DFT results

Q: What does PET-OMat-S (machine-learned potential) give for hexagonal Hf1 N3 Ta2 in #187?
A: The atomic volume is 11 Å3/atom.

Q: What does r2SCAN give for cubic ordered InAs<sub>0.75</sub>P<sub>0.25</sub> in #215?
A: The atomic volume is 28 Å3/atom.

Q: What does SevenNet-0 (machine-learned potential) give for orthorhombic Nb1 O5 W1 in #38 (ε<sub>biax</sub> = -2.4% in the (001) plane)?
A: The atomic volume is 14 Å3/atom.

Task: estimate the SevenNet-0 (machine-learned potential) result for trigonal Hf1 N6 Ti3 Zr2 in #156 (ε<sub>biax</sub> = -0.5% in the (11-20) plane).
Answer: atomic volume 11 Å3/atom

Experiment gives BaTiO3 (P4mm) a volume of 12.81 Å³/atom (298 K, diffraction).
Q: What does PBE give for tetragonal barium metatitanate in #99?
A: The atomic volume is 13 Å3/atom.

In experiments on BPO4 (I-4), the volume is 10.38 Å³/atom (diffraction).
Q: What does WC give for cristobalite-type BPO4 in I-4?
A: The atomic volume is 11 Å3/atom.

Task: estimate the PET-OMAD-S (machine-learned potential) result for monoclinic As3 Ga2 In4 Sb3 in #8.
Answer: atomic volume 29 Å3/atom

Q: What does r2SCAN give for Ba2ZrTiO6 in P4/mmm?
A: The atomic volume is 14 Å3/atom.

Q: What does EAM (force field) give for trigonal Mo1 W2 in #164 (ε<sub>biax</sub> = +0.75% in the (0001) plane)?
A: The atomic volume is 16 Å3/atom.

Task: estimate the PBE result for trigonal C2 Mo1 Ta1 in #164.
Answer: atomic volume 11 Å3/atom

Task: estimate the PBE+D3(BJ) result for rhombohedral Bi1 In1 Sb2 Te6 in #160 (0.5 GPa).
Answer: atomic volume 31 Å3/atom

Q: What does LDA give for cubic As1 Ge1 Ni1 in #216?
A: The atomic volume is 15 Å3/atom.